| Compound | Symmetry | Case | Theory | Remark | Result | experiment |
|---|---|---|---|---|---|---|
| TaW6 | I4/mmm | +1.5% biaxial strain in the (001) plane | PET-MAD-S 1.6 (machine-learned potential) | - | elastic strain energy 8.791 meV/atom; mean in-plane stress (negative in compression) 5.689 GPa | - |
| trigonal Al3P2As | P-3m1, trigonal | - | DFT (PBEsol) | - | E_form -0.32 eV/atom | - |
| B2 CoHf | Pm-3m, cubic | - | PW91 | - | volume 15.7 Å^3/atom | volume = 15.84 Å³/atom (diffraction) |
| tetragonal InHF2 | P4/mmm, tetragonal | on the lattice of ScHF2 | HSEsol | - | calculated minimum direct energy gap 3.887 eV | - |
| naquite (FeSi) | - | - | hybrid DFT (HSE06) | - | calculated band gap 1.51 eV | band gap = 0.06 eV (ε, B20) |
| orthorhombic SbSBr | Pnma, orthorhombic | +2.4% biaxial strain in the (100) plane, other dimensions held | PBE0@PBE | - | calculated band gap 2.92 eV | unstrained SbSBr (Pnma): optical gap = 2.22 eV (optical absorption) |
| monoclinic Na3Li2Cl5 | C2/m, monoclinic | - | DFT (r2SCAN) | - | calculated minimum direct energy gap 6.116 eV | - |
| monoclinic Mo2S3Se | C2/m, monoclinic | - | DFT (LDA) | - | hole effective mass mh* harmonically averaged over directions 0.766 m_0 | - |
| tetragonal NbSi4C5 | I-4m2, tetragonal | +1% uniaxial strain along [001] | SevenNet-0 (machine-learned potential) | - | elastic strain energy 0.592 meV/atom; σ_uniaxial (tensile > 0) 1.703 GPa | - |
| rhombohedral Nb7Cu6 | R-3m, rhombohedral | - | RPBE | - | volume 15.6 Å^3/atom | - |
| trigonal Ag2AuSn | P3m1, trigonal | - | RPBE | - | near-Fermi-level density of states (DOS, window half-width ≈ 0.2 eV) 0.326 states/eV per atom; mean Fermi velocity ⟨vF⟩ 10.55 10⁵ m/s | - |
| CuPt-ordered Ga2PAs | - | +1% biaxial strain in the (0001) plane | SCAN | - | calculated band gap 1.23 eV | unstrained Ga2PAs (alloy, F-43m): band gap = 2.0 eV (300 K) |
| L12 Fe3Pt | - | - | DFT (PBE) | - | near-Fermi-level density of states (DOS, window half-width ≈ 0.2 eV) 1.109 states/eV per atom; mean Fermi velocity ⟨vF⟩ 2.890 10⁵ m/s; spin polarisation near the Fermi level -63.85 %; max. atomic spin moment ms 2.730 Bohr magnetons | ordered moment = 2.7 μB (Cu3Au type, for Fe, 4.2 K, atomically ordered) |
| γ-TiAl | - | +2% uniaxial strain along [100] | DFT (PBE) | without LO-TO splitting | ω_max(Γ) 297 cm⁻¹ | - |
| alpha-Li2O | - | +3.6% biaxial strain in the (110) plane | PBE+D3 | - | frequency of the lowest Γ-point optical mode (negative values denote imaginary frequencies) 368.0 cm⁻¹ | - |
| orthorhombic Ga4Al2P5As | Pmm2, orthorhombic | - | r2SCAN0+D4 | - | calculated band gap 2.94 eV | - |
| NiSe2 | Pa-3 | -1.5% biaxial strain in the (111) plane | DFT (PBEsol) | - | length of lattice vector a 5.803 Å; mass density 7.369 g/cm3; average nearest-neighbor distance ⟨dNN⟩ 2.393 Å; shortest Se nearest-neighbour distance 2.382 Å; first-shell Se bond distance (max.) 2.590 Å; strain along the (111) plane normal 1.369 % | unstrained NiSe2 (Pa-3): a = 5.96 Å (powder), density = 6.7948 g/cm³ (300 K) |
| Ru3Sb | Pm-3m | on the lattice of Ni3Sb | DFT (PBEsol) | - | K0 562 GPa | - |
| orthorhombic HoFeGe | Pnma, orthorhombic | - | DFT (PBE) | - | E_form -0.51 eV/atom | - |
| tetragonal Zn2SSe | P-4m2, tetragonal | - | hybrid DFT (HSE06) | - | calculated band gap 2.79 eV | - |
| orthorhombic GaAl2N3 | C222, orthorhombic | +3% biaxial strain in the (100) plane | DFT (LDA) | - | hole effective mass mh* harmonically averaged over directions 0.560 m_0 | - |
| trigonal Li2MnO2 | P-3m1, trigonal | +1.5% uniaxial strain along [0001], other dimensions held | SevenNet-l3i5 (machine-learned potential) | without LO-TO splitting | ω_max(Γ) 538 cm⁻¹ | - |
| Sr2TiNbO6 | P4/mmm | - | DFT (r2SCAN) | - | volume 12.6 Å^3/atom | - |
| GeSi5C6 | P3m1 | - | DFT (LDA) | - | calculated band gap 1.67 eV | - |